Crystal	Symmetry	System	Functional	Result	lab value
NbCrCSi	#160	-	PBEsol	length of lattice vector a 2.969 angstrom; lattice parameter c 19.16 angstrom; crystal density 6.300 g/cm^3; average nearest-neighbour interatomic distance 2.163 angstrom; minimum first-shell distance around Nb 2.167 angstrom; first-shell Nb bond distance (max.) 2.167 angstrom	-
Hg7Mn4Eu13	#160	-	PBE+U	length of lattice vector a 11.06 angstrom; lattice parameter c 22.35 angstrom	-
Ca2NCl	#166	-3% uniaxial strain along [0001]	PBEsol	length of lattice vector a 3.635 angstrom; lattice parameter c 18.99 angstrom; crystal density 2.970 g/cm^3; average nearest-neighbour interatomic distance 2.532 angstrom; minimum first-shell distance around Cl 2.878 angstrom; first-shell Cl bond distance (max.) 2.878 angstrom	unstrained Ca2NCl (R-3m): a = 3.666, c = 19.711 Å
Zn5MgO6	#8	-1% uniaxial strain along [100]	PBEsol	length of lattice vector a 11.71 angstrom; unit-cell edge length b 3.260 angstrom; lattice parameter c 7.679 angstrom; crystal density 5.235 g/cm^3; average nearest-neighbour interatomic distance 1.969 angstrom; minimum first-shell distance around Zn 1.968 angstrom	-
Ba2TiSnO6	P4/mmm	-	PBE	length of lattice vector a 5.803 angstrom; lattice parameter c 4.126 angstrom; crystal density 6.421 g/cm^3; average nearest-neighbour interatomic distance 2.197 angstrom; minimum first-shell distance around Ba 2.902 angstrom; first-shell Ba bond distance (max.) 2.910 angstrom	-
In3GaPAs3	Pm	-	PBEsol	length of lattice vector a 5.934 angstrom; unit-cell edge length b 4.190 angstrom; lattice parameter c 16.78 angstrom; crystal density 5.334 g/cm^3; average nearest-neighbour interatomic distance 2.516 angstrom; lattice angle β of the conventional cell 90.06 degrees	-
NiCo2Fe3	#123	+3% biaxial strain in the (001) plane	PBE	length of lattice vector a 2.952 angstrom; lattice parameter c 8.033 angstrom; crystal density 8.163 g/cm^3; average nearest-neighbour interatomic distance 2.475 angstrom; minimum first-shell distance around Co 2.470 angstrom; first-shell Co bond distance (max.) 2.952 angstrom	-
Pd2TiZrSi4	#6	-1% biaxial strain in the (100) plane	r2SCAN	length of lattice vector a 5.047 angstrom; unit-cell edge length b 3.502 angstrom; lattice parameter c 7.076 angstrom; crystal density 6.179 g/cm^3; average nearest-neighbour interatomic distance 2.450 angstrom; minimum first-shell distance around Ti 2.604 angstrom	-
Nb4CN3	P-3m1	-	PBEsol	length of lattice vector a 3.062 angstrom; lattice parameter c 10.64 angstrom; crystal density 8.182 g/cm^3; average nearest-neighbour interatomic distance 2.181 angstrom; minimum first-shell distance around N 2.181 angstrom; first-shell N bond distance (max.) 2.295 angstrom	-
Cu2MnNaF7	#15	-	PBE+U	length of lattice vector a 12.56 angstrom; unit-cell edge length b 7.685 angstrom; lattice parameter c 7.049 angstrom; lattice angle β of the conventional cell 122.4 degrees	-
TiS2	P-3m1	-3% biaxial strain in the (0001) plane	PBE+D3(BJ)	length of lattice vector a 3.260 angstrom; lattice parameter c 5.568 angstrom; crystal density 3.628 g/cm^3; average nearest-neighbour interatomic distance 2.390 angstrom; minimum first-shell distance around Ti 2.390 angstrom; first-shell Ti bond distance (max.) 2.390 angstrom	unstrained TiS2 (P-3m1): a = 3.407, c = 5.697 Å (X-ray powder diffraction); unstrained TiS2 (hexagonal, P-3m1): density = 3.22 g/cm³
RbLuSe2	R-3m	+1.5% uniaxial strain along [0001]	PBE	length of lattice vector a 4.152 angstrom; lattice parameter c 24.29 angstrom; crystal density 5.747 g/cm^3; average nearest-neighbour interatomic distance 3.005 angstrom; minimum first-shell distance around Lu 2.852 angstrom; first-shell Lu bond distance (max.) 2.852 angstrom	unstrained RbLuSe2 (R-3m): a = 4.129, c = 23.614 Å (153 K, X-ray diffraction)
FeSbO4	#22	-	r2SCAN	length of lattice vector a 5.474 angstrom; unit-cell edge length b 5.476 angstrom; lattice parameter c 9.888 angstrom; crystal density 5.415 g/cm^3; average nearest-neighbour interatomic distance 1.973 angstrom; minimum first-shell distance around Sb 1.963 angstrom	FeSbO4 (rutile, P42/mnm): density = 6 g/cm³ (powder)
Mo2W2NbTa	#38	+1% uniaxial strain along [010]	PBEsol	length of lattice vector a 3.171 angstrom; unit-cell edge length b 4.564 angstrom; lattice parameter c 13.41 angstrom; crystal density 14.27 g/cm^3; average nearest-neighbour interatomic distance 2.709 angstrom; minimum first-shell distance around Ta 2.766 angstrom	-
HfSe2	-	2D form	PBEsol	length of lattice vector a 3.617 angstrom; average nearest-neighbour interatomic distance 2.676 angstrom; geometric thickness (center to center of the outermost atoms) 3.347 angstrom; minimum first-shell distance around Se 2.676 angstrom; first-shell Se bond distance (max.) 2.676 angstrom	-
MoW2Si6	#12	-0.75% uniaxial strain along [100]	PBEsol	length of lattice vector a 8.387 angstrom; unit-cell edge length b 3.203 angstrom; lattice parameter c 9.604 angstrom; crystal density 8.780 g/cm^3; average nearest-neighbour interatomic distance 2.580 angstrom; minimum first-shell distance around Si 2.570 angstrom	-